Simulation summary

wurtzite AlN with 4.17% In and 4.17% Y on the cation sublattice, fully relaxed, single Al44In2Y2N48 SQS / HSE06 (remark: this method missed its lab check) / calculated VBM–CBM gap (counting any defect levels): 4.93 eV
perovskite polymorph of SrSnO3, (110) film, biaxial ε∥ = -2%, SG Pnma / DD-PBE0 on r²SCAN+rVV10 geometries (remark: not checked against measurements) / calculated VBM–CBM gap: 4.45 eV
monoclinic ZrO2 / rev-vdW-DF2 (remark: on a k-mesh that can miss the band edges) / calculated VBM–CBM gap: 3.61 eV [observed: band gap = 5.5 eV]
GaN with 33.3% cation-site Sc doping in the layered-hexagonal (h-BN-type) phase, layers held planar, in-plane cell vectors of the wurtzite phase's (0001) plane scaled by +3% biaxial strain, one special quasi-random Ga32Sc16N48 cell / HSE06 on r²SCAN+rVV10 geometries (remark: this method missed its lab check) / calculated VBM–CBM gap (counting any defect levels): 2.96 eV